DFT results

## FeCo4Pt in P6/mmm
r2SCAN results
bulk modulus: 200 GPa

## GaAlS$_{3}$ in Pnma, neutral Al-site vacancy, 40-atom supercell
HSE06 results
remark: doubtful: the cell, or its vacuum, may be too small for this result
calculated widest gap near the Fermi level: 3.088 eV
calculated gap between filled and empty levels: 0.178 eV
net spin moment of the cell: 1 μB
largest spin moment on one atom: 0.192 μB

## Ta$_{2}$NbWC$_{2}$ in P3m1
PBEsol results
lowest optical phonon at the zone centre (negative if imaginary): 75.89 cm⁻¹

## MoCuAl$_{4}$ in P4/mmm, (101) face, 10.1 Å thick
r2SCAN+SOC results
density of states within about 0.2 eV of the Fermi level: 0.617 states/eV per atom

## Sc2ZrGaN in P4/mmm, neutral Sc interstitial, 40-atom cell
r2SCAN results
density of states within about 0.4 eV of the Fermi level: 0.559 states/eV per atom

## Pt3Al in I4/mcm, Mo substituting for Al, 1 in 8
TM results
remark: doubtful: it includes the strain energy of another functional's geometry
substitution energy: 1.5 eV

## CsSnSb in P6$_{3}$mc, (11$\bar{2}$0) face, 6.7 Å thick
HSE12s results
calculated smallest direct gap: 1.023 eV

## SrAgP in P6$_{3}$/mmc, Cs incorporated on the Sr sublattice, 1-in-18 replacement
r2SCAN+SOC results
remark: doubtful
substitution energy: 2.3 eV

## Cd4HgSeTe4 in Imm2, (100) surface, 9.1 Å film
HSE06 results
ionization potential: 5.8 eV

## BeZnCuGaS$_{4}$ in I$\bar{4}$
HSE06 results
mean electron effective mass: 0.24 electron masses

## Ni$_{6}$BSi$_{2}$ in P31m, neutral Si-site vacancy, 27-atom simulation cell, with respect to the elemental phases
HSE06 results
remark: doubtful: it includes the strain energy of another functional's geometry
formation energy: 3.5 eV

## Sc$_{6}$GeSe$_{2}$S$_{3}$ in C2/m, Zr incorporated on the Sc sublattice (site 2 of 2), 1-in-18 replacement
HSE06 results
remark: doubtful: it includes the strain energy of another functional's geometry
substitution energy: 0.8 eV

## Cs$_{3}$KAu$_{2}$P$_{2}$ in Pm
PET-MAD-S 1.6 (machine-learned potential) results
volume: 34 Å³ per atom

## RaN$_{2}$ in C2/c, (010) face, 4.5 Å thick
rMS-RPBEl results
remark: doubtful: it includes the strain energy of another functional's geometry
surface energy: 0.5 J/m²

## SrIrNiSb2 in P4/nmm, (100) surface, 13.6 Å film
HSE06 results
remark: doubtful: it includes the strain energy of another functional's geometry
surface energy: 0.8 J/m²

## LaCO in C2/m, N substituting for C, 1 in 8
PBEsol results
lattice constant a: 7.039 Å
lattice constant b: 3.951 Å
lattice constant c: 7.179 Å
mean distance from the doped site to its nearest neighbour: 1.215 Å
change in volume per atom: -1.265 %

## In$_{6}$Al$_{2}$P$_{7}$Sb in R3m, Sn incorporated on the In sublattice (site 2 of 6), 1-in-18 replacement
r2SCAN results
remark: doubtful
net spin moment of the cell: 0.479 μB
largest spin moment on one atom: 0.065 μB

## K$_{7}$NbAs$_{4}$ in Pmn2$_{1}$
r2SCAN results
formation energy: -0.6 eV per atom

## FeAsTe in P21/c
LDA results
calculated smallest direct gap: 0.764 eV

## ReFeP in Pnma, (010) surface, 3.7 Å film
TM results
density of states within about 0.2 eV of the Fermi level: 0.876 states/eV per atom
spin polarisation near the Fermi level: -25.44 %
largest spin moment on one atom: 2.403 μB

## chalcopyrite CdGeP2 in I-42d, Se substituting for Ge, 1 in 8
r2SCAN results
lattice constant a: 5.778 Å
lattice constant c: 10.96 Å
mean distance from the doped site to its 4 nearest neighbours: 2.523 Å
change in volume per atom: 1.764 %

## Y$_{2}$ScRh$_{3}$, (010) thin film, thickness ≈ 14 Å, indexed as {110} in the underlying cubic cell
PBEsol results
work function: 3.5 eV

## TiTaC$_{2}$ in P$\bar{3}$m1
r2SCAN results
lattice constant a: 3.120 Å
lattice constant c: 15.23 Å
density: 9.812 g/cm³
mean distance to the nearest neighbour: 2.197 Å
shortest distance between two atoms: 2.171 Å

## wurtzite InP, Ti incorporated on the In sublattice, 1-in-24 replacement
PBEsol results
remark: doubtful: the moment doesn't fit the electron count, so bands are partly filled on this k-mesh
calculated widest gap near the Fermi level: 0.888 eV
calculated gap between filled and empty levels: 0.000 eV
experiment: InP (P63mc): band gap = 1.42 eV (nanostructure, 300 K, photoluminescence)

## LiLa$_{2}$FeO$_{6}$ in R$\bar{3}$, Ra incorporated on the La sublattice, 1-in-8 replacement
r2SCAN results
remark: not the ground state
net spin moment of the cell: 13 μB
largest spin moment on one atom: 2.427 μB

## Zr3Ta3NiGe2 in P-62m
r2SCAN results
calculated band gap: 0.0 eV

## Ti$_{2}$In$_{5}$ in P4/mbm, Tl incorporated on the In sublattice (site 1 of 2), 1-in-20 replacement
PBEsol results
substitution energy: 0.4 eV

## BaNbAs in P4/nmm, neutral O interstitial defect, 24-atom supercell
LDA results
density of states within about 0.4 eV of the Fermi level: 0.471 states/eV per atom

## Sr$_{2}$TeBr$_{2}$ in R$\bar{3}$m, nanosheet, layer count 3
HSE06+D3 results
remark: doubtful: the cell may not be fully relaxed
height between the outermost atoms: 26.68 Å
mean spacing of the layers: 9.894 Å

## MgAg2TiS4 in I-4, (100) surface, 8.5 Å film
HSE06 results
mean distance to the nearest neighbour: 2.315 Å
distance between the film's outermost nuclei: 8.691 Å
shortest distance between two atoms: 2.170 Å

## V2CrB6 in P6/mmm
r2SCAN results
calculated band gap: 0.0 eV

## Fe$_{3}$Ir in R$\bar{3}$m, Au incorporated on the Ir sublattice, 1-in-8 replacement
PBEsol results
lattice constant a: 8.172 Å
lattice constant c: 2.569 Å
mean distance from the doped site to its 8 nearest neighbours: 2.563 Å
change in volume per atom: 0.681 %